Task: estimate the r²SCAN result for the (10-10) surface of LiCl (P63mc) (13.6 Å film).
Answer: electron affinity χ 1.37 eV

Task: estimate the PBE+D3(BJ) result for a 2D slab of trigonal BiSbI₆ (No. 149) (1L).
Answer: electron affinity χ 3.90 eV

Q: What does PW91 give for a sheet of GaTe?
A: The electron affinity χ is 3.93 eV.

Q: What does r2SCAN+rVV10 give for a 2D slab of orthorhombic lead monoxide (1L)?
A: The electron affinity χ is 1.92 eV.

Q: What does GGA-PBE give for the zinc-blende silicon carbide(110) surface (H-terminated 18.6 Å slab)?
A: The electron affinity χ is 3.45 eV.

Task: estimate the r2SCAN+rVV10 result for a 2D slab of hexagonal BN (boron nitride) (No. 187) (4 ML) (remark: doubtful).
Answer: electron affinity χ 1.18 eV
When BN (cubic, F-43m) is measured, the electron affinity is -0.3 eV.

Task: estimate the PBE+D3(BJ) result for a 2D slab of α-stannous oxide (No. 129) (2 ML).
Answer: electron affinity χ 3.48 eV
Experimentally, SnO (P4/nmm) has an electron affinity of 3.8 eV (printed film about 4 nm thick, UPS).

Task: estimate the GGA-PBEsol result for the (100) surface of tetragonal TaAs (tantalum arsenide) (No. 109) (3.4 Å thick layer).
Answer: electron affinity χ 4.87 eV

Q: What does HSE give for the (11-20) surface of Zr2IrAuSn2 (R3m) (4.5 Å film) (remark: doubtful: the step to a band edge, which was taken from another method's bands, may not hold here)?
A: The electron affinity χ is 3.70 eV.

Task: estimate the WC result for the (010) surface of orthorhombic AgInS₂ (AIS) (No. 33) (4.1 Å thick layer).
Answer: electron affinity χ 4.05 eV

Q: What does optB86b-vdW give for a 2D slab of rhombohedral BiSbTe₃ (No. 160) (2 ML) (remark: doubtful)?
A: The electron affinity χ is 4.60 eV.

Q: What does PBEsol+D3 give for Si_P× (site 1 of 3) in a sheet of SiP (silicon phosphide) (36 atoms/cell) (remark: doubtful)?
A: The electron affinity χ is 4.96 eV.

Q: What does rSCAN give for a 2D slab of paraguanajuatite (bismuth(III) selenide) (3 ML)?
A: The electron affinity χ is 5.10 eV.

Task: estimate the DFT-LDA result for the monoclinic Hg₆SeTe₅(010) surface (No. 8) (13.7 Å thick layer).
Answer: electron affinity χ 4.88 eV

Task: estimate the HSE result for the monoclinic ordered Sn₀.₅Ge₀.₅O₂(001) surface (No. 13) (7.6 Å thick layer).
Answer: electron affinity χ 6.26 eV

Task: estimate the r2SCAN+rVV10 result for a 2D slab of monoclinic ordered W₀.₅Mo₀.₅Se₂ (No. 12) (1L).
Answer: electron affinity χ 3.87 eV

Task: estimate the DFT-LDA result for the (001) surface of insoluble anhydrite (calcium sulphate) (3.5 Å thick layer).
Answer: electron affinity χ 2.29 eV

Task: estimate the GGA-PBEsol result for the (100) surface of ZnO (P42/mnm) (8.3 Å film).
Answer: electron affinity χ 4.57 eV
Experiment gives ZnO (P63mc) an electron affinity of 4.2 eV.

Q: What does rev-vdW-DF2 give for a 2D slab of gamma-indium monoselenide (1L)?
A: The electron affinity χ is 4.63 eV.
As measured, InSe (layered, R3m) has an electron affinity of 4.45 eV (few layers).

Q: What does GGA-PBE give for the rhombohedral PtCoOSe(112̄0) surface (No. 160) (6.3 Å thick layer)?
A: The electron affinity χ is 4.96 eV.

Task: estimate the PBE+rVV10L result for the tetragonal ordered Ba₀.₅Sr₀.₅O(110) surface (No. 123) (10.9 Å thick layer).
Answer: electron affinity χ 1.29 eV

Task: estimate the HSEsol result for a 2D slab of Sc₃SbAs₂Se₃Te₆ (remark: doubtful).
Answer: electron affinity χ 5.31 eV

Task: estimate the PBE0@PBE result for the wurtzite Si₀.₅Ge₀.₅(112̄0) surface (H-terminated 9.9 Å slab).
Answer: electron affinity χ 2.70 eV

Task: estimate the GGA-PBEsol result for the (11-20) surface of ferroelectric LiNbO3 (R3c) (7.7 Å film).
Answer: electron affinity χ 4.32 eV
Measurements on LiNbO3 (R3c) find an electron affinity of 1.5 eV.

Q: What does WC give for the CuPt-ordered GaP₀.₅As₀.₅(112̄0) surface (No. 160) (7.8 Å thick layer)?
A: The electron affinity χ is 4.12 eV.

Q: What does RPBE give for the rhombohedral ordered Sn₀.₅Ge₀.₂₅Si₀.₂₅(112̄0) surface (No. 160) (H-terminated 4.3 Å slab)?
A: The electron affinity χ is 3.07 eV.

Q: What does HSE06@PBE give for a (112̄0) thin film of Cs₂O (caesium oxide) (thickness ~8 Å, K replacing the outermost Cs atoms)?
A: The electron affinity χ is 1.29 eV.

Q: What does GGA-PBE give for the marcasite-type ruthenium diarsenide(010) surface (12.3 Å thick layer)?
A: The electron affinity χ is 4.71 eV.

Q: What does DFT-LDA give for the rhombohedral InGaSbBi(112̄0) surface (No. 160) (4.5 Å thick layer)?
A: The electron affinity χ is 3.74 eV.

Task: estimate the PBE0@PBE result for Bi_Sb× in a sheet of BiSbSe₂Te (20 atoms/cell).
Answer: electron affinity χ 4.10 eV

Q: What does HSE06@PBE give for the orthorhombic ordered Ga₀.₅Al₀.₅Sb(010) surface (No. 26) (22.5 Å thick layer)?
A: The electron affinity χ is 3.77 eV.

Task: estimate the vdW-DF-cx result for the tetragonal ordered In₀.₈Al₀.₂P₀.₄As₀.₆(100) surface (No. 119) (6.3 Å thick layer).
Answer: electron affinity χ 4.65 eV